When the indium gallium aluminum antimonide In2Ga3AlSb6 [P3m1, trigonal] (+1% biaxial strain in the (0001) plane) is calculated with DFT (PBEsol), the mean atomic volume is 31.1 A^3/atom. We ran PET-OMAD-S (machine-learned potential) on the bismuth gallium sulfide BiGaS3 [R3c, rhombohedral] (at 0.5 GPa) and found that its mean atomic volume is 21.7 A^3/atom. We ran GFN1-xTB (tight binding) on B6NP2As3 [P3m1] and found that its mean atomic volume is 11.6 A^3/atom. We ran MACE-MPA-0 (machine-learned potential) on InGaSeTe [Cm, monoclinic] (-1.5% biaxial strain in the (100) plane) and found that its mean atomic volume is 25.7 A^3/atom. We ran DFT (r2SCAN) on breithauptite (NiSb) [P63/mmc, hexagonal] and found that its mean atomic volume is 17.1 A^3/atom. In experiments on it, the volume is 17.28 Å³/atom (diffraction). We ran DFT (PBEsol) on Cd2PbGeO6 [R3, rhombohedral] and found that its mean atomic volume is 12.1 A^3/atom. When Fe3O4 [Fd-3m] (-0.8% biaxial strain in the (110) plane) is calculated with DFT (PBEsol) (remark: not the ground state), the mean atomic volume is 9.3 A^3/atom. As measured, unstrained Fe3O4 (Fd-3m) has a volume of 10.53 Å³/atom (10 K, diffraction). When Sc3BN4 [I4/mmm] is calculated with PET-MAD-S 1.6 (machine-learned potential), the mean atomic volume is 10.5 A^3/atom. We ran DFT (PBE) on W3Cr3B [Fd-3m] and found that its mean atomic volume is 12.9 A^3/atom. When ordered Hf0.25Zr0.75O2 [P-4m2, tetragonal] is calculated with DFT (PBE), the mean atomic volume is 11.4 A^3/atom. When 2H-CdI2 [P-3m1] is calculated with rVV10, the mean atomic volume is 36.5 A^3/atom. Measurements on CdI2 (P3m1) find a volume of 35.48 Å³/atom (diffraction). We ran DFT (PBEsol) on Hg2Zn2SeSTe2 [P3m1, trigonal] (-3% uniaxial strain along [0001]) and found that its mean atomic volume is 27.2 A^3/atom. When sarcopside-type Ni3P2O8 (+2% uniaxial strain along [010]) is calculated with DFT (PBEsol), the mean atomic volume is 10.5 A^3/atom. In experiments on unstrained Ni3P2O8 (P21/c), the volume is 10.65 Å³/atom (diffraction). When the yttrium gallium oxide YGaO3 [R32, rhombohedral] is calculated with DFT-LDA, the mean atomic volume is 11.7 A^3/atom. When ZrGeO4 [P-4m2, tetragonal] is calculated with DFT-LDA, the mean atomic volume is 10.3 A^3/atom. In experiments on ZrGeO4 (I41/a), the volume is 10.41 Å³/atom (diffraction). We ran DFT (PBEsol) on the silver gold telluride AgAuTe [Cmcm, orthorhombic] and found that its mean atomic volume is 24.6 A^3/atom.